tetragonal CuInSn2P4 (I-4)
functional: PBEsol
shear modulus (Hill average): 37.73 GPa
Young's modulus (Hill average): 96.82 GPa
elastic constant C11: 106.8 GPa
elastic constant C12: 58.39 GPa
elastic constant C13: 57.77 GPa

orthorhombic HfSn3O8 (Cmmm), on the lattice of HfTi3O8
functional: PBEsol+U
calculated band gap: 2.98 eV

rhombohedral antimony (R-3m)
functional: r2SCAN
volume: 31.5 Å³ per atom
measured: volume = 29.99 Å³/atom (78 K, diffraction)

rhombohedral Na2HCl (R-3m), -0.8% biaxial strain in the (0001) plane
functional: PBEsol
lattice constant a: 3.692 Å
lattice constant c: 18.39 Å
density: 1.892 g/cm³
mean distance to the nearest neighbour: 2.577 Å
shortest distance from H to its first shell of neighbours: 2.526 Å
longest distance from H to its first shell of neighbours: 2.526 Å

tetragonal SrMgH4 (P4/mmm)
functional: PET-OMat-S (machine-learned potential)
volume: 12.6 Å³ per atom

AgBiNCl (R3m)
functional: rev-vdW-DF2
volume: 19.5 Å³ per atom

rhombohedral SiGe (R-3m), -1% uniaxial strain along [11-20]
functional: PBEsol
lowest optical phonon at the zone centre (negative if imaginary): 71.94 cm⁻¹

VReS2Te2 (P-6m2), on the lattice of MoReS2Te2
functional: rev-vdW-DF2
net magnetic moment: 0.15 μB per atom